First-principles data

Task: estimate the PBEsol result for fcc Rh (at 7.5 GPa).
Answer: lattice parameter a 3.749 Å, D_calc 12.97 g cm⁻³, mean nearest-neighbour distance 2.651 Å, shortest Rh nearest-neighbour distance 2.651 Å, largest Rh–ligand distance in the first coordination shell 2.651 Å and ΔV/V -2.355 %
In experiments on Rh (cubic, Fm-3m) at ambient pressure, the density is 12.5 g/cm³. In experiments on Rh (fcc, Fm-3m) at ambient pressure, a = 3.803 Å.

Task: estimate the LDA result for NSeTa (P21/c).
Answer: D_calc 10.75 g cm⁻³, mean nearest-neighbour distance 2.218 Å, lattice parameter a 5.318 Å, lattice parameter b 5.725 Å, c 5.609 Å and ∠(a, c) of the conventional cell 97.46 degrees

Q: What does PBE give for Cd4SSe3 (P-43m) (+1% biaxial strain in the (001) plane)?
A: The computed Eg^dir is 0.535 eV.

Q: What does RPBE+D4 give for luzonite Ga3AlAs4 (P-43m) (+2.4% biaxial strain in the (001) plane, other dimensions held)?
A: The electron effective mass m* is 0.05 m_e.

Q: What does PBE give for Sc2InGaO6 (R3) (-2.25% biaxial strain in the (10-10) plane, other dimensions held) (remark: doubtful)?
A: The directionally averaged hole effective mass (harmonic mean) is 1.979 m_e.

Task: estimate the PBEsol result for anti-NiAs-type NNb.
Answer: cell volume per atom 10 Å³ per atom
When it is measured, the volume is 10.55 Å³/atom (diffraction).

Q: What does PBE give for PbZrO3 (P4mm) (+2.4% biaxial strain in the (100) plane)?
A: The electron effective mass m* is 0.33 m_e.

Task: estimate the PBEsol result for CCrNTi (R3m).
Answer: DOS near EF (about ±0.2 eV) 0.751 states/eV per atom, average electron speed at the Fermi level 2.321 10⁵ m/s, DOS spin polarization near EF 42.76 % and largest on-site spin moment 1.608 Bohr magnetons

Q: What does PBEsol give for β-Lu2O7Si2?
A: The cell volume per atom is 13 Å³ per atom.
Measurements on it find a volume of 12.51 Å³/atom (293 K, diffraction).

Task: estimate the PBEsol result for a sheet of Cl6SnZn (remark: without LO-TO splitting).
Answer: highest Γ-point phonon frequency 324 cm^-1

Task: estimate the PBEsol+SOC result for C2InNb (P63mc).
Answer: electron effective mass m* 0.47 m_e

Task: estimate the PET-OMAD-S (machine-learned potential) result for CdHgSSe (R3m) (-4.5% biaxial strain in the (0001) plane, other dimensions held).
Answer: elastic strain energy 45.87 meV per atom and mean biaxial stress (tension positive) -6.707 GPa

Q: What does r²SCAN give for Al2BInN4 (Cm) (at 6 GPa)?
A: The cell volume per atom is 9 Å³ per atom.

Task: estimate the SCAN result for BaF6Pt (R-3).
Answer: cell volume per atom 16 Å³ per atom

Q: What does r²SCAN give for HfN3NbZr (P3m1) (+0.8% biaxial strain in the (0001) plane)?
A: The lattice parameter a is 3.217 Å, the c is 7.714 Å, the D_calc is 9.716 g cm⁻³, the mean nearest-neighbour distance is 2.234 Å, the shortest Hf nearest-neighbour distance is 2.215 Å and the largest Hf–ligand distance in the first coordination shell is 2.258 Å.

Task: estimate the PBEsol result for Cs2AgCuO2 (C2/m) (remark: without LO-TO splitting).
Answer: highest Γ-point phonon frequency 605 cm^-1

Task: estimate the PBEsol result for Al2CoNi2Ti (Amm2).
Answer: DOS near EF (about ±0.2 eV) 0.629 states/eV per atom

Task: estimate the PBE result for LaSe4Ta (Cmc21) (at 1.5 GPa).
Answer: cell volume per atom 26 Å³ per atom

Task: estimate the MS2 result for NaPdIn (F-43m) (at 1.5 GPa).
Answer: DOS near EF (about ±0.2 eV) 0.374 states/eV per atom and average electron speed at the Fermi level 8.638 10⁵ m/s

Task: estimate the PBEsol result for O9Pb3SnTi2 (P4mm).
Answer: computed Eg^dir 2.079 eV

Q: What does PBE give for nitratine (NNaO3) (remark: doubtful: the differences between the cells may be largely numerical noise or rounding)?
A: The electron effective mass m* is 2.45 m_e.

Q: What does PBE give for AlCTaTi (P-6m2)?
A: The DOS near EF (about ±0.2 eV) is 0.344 states/eV per atom.

Task: estimate the GW (G₀W₀@PBE) result for rocksalt PbS (+1.2% uniaxial strain along [001]).
Answer: computed electronic band gap 0.6 eV
Experimentally, unstrained PbS (Fm-3m) has a band gap of 0.41 eV (direct).

Task: estimate the r²SCAN result for Cs2I6LiSb (Fm-3m) (-0.75% biaxial strain in the (001) plane).
Answer: cell volume per atom 43 Å³ per atom

Task: estimate the PBE result for CuNaO (I4/mmm) (-3% biaxial strain in the (100) plane).
Answer: cell volume per atom 15 Å³ per atom
Experimentally, unstrained CuNaO (I4/mmm) has a volume of 15.27 Å³/atom (diffraction).

Q: What does PBE0@PBE give for a sheet of InSe (+2% biaxial strain in its plane)?
A: The CBM depth below vacuum is 4.3 eV.

Q: What does SevenNet-0 (machine-learned potential) give for Al8BaSr (Cmmm)?
A: The formation energy is -0.3 eV/atom.

Task: estimate the GFN1-xTB (tight binding) result for Ga4InN6Sc (Cm).
Answer: bulk modulus 99 GPa

Q: What does LDA give for h-NSc?
A: The computed Eg^dir is 1.012 eV.
Measurements on NSc (rock-salt, Fm-3m) find a smallest direct gap of 2.1 eV.

Q: What does LDA give for MnO6Sr2Ti (P4/mmm) (on the lattice of Ca2TiMnO6)?
A: The largest on-site spin moment is 2.442 Bohr magnetons.

Q: What does optB88-vdW give for CdNb2S7Zn (C2) (-0.75% biaxial strain in the (001) plane)?
A: The directionally averaged hole effective mass (harmonic mean) is 0.504 m_e.

Q: What does HSE06@PBE give for CsI (Fm-3m)?
A: The computed Eg^dir is 4.944 eV.
Measurements on CsI (Pm-3m) find a band gap of 6.2 eV.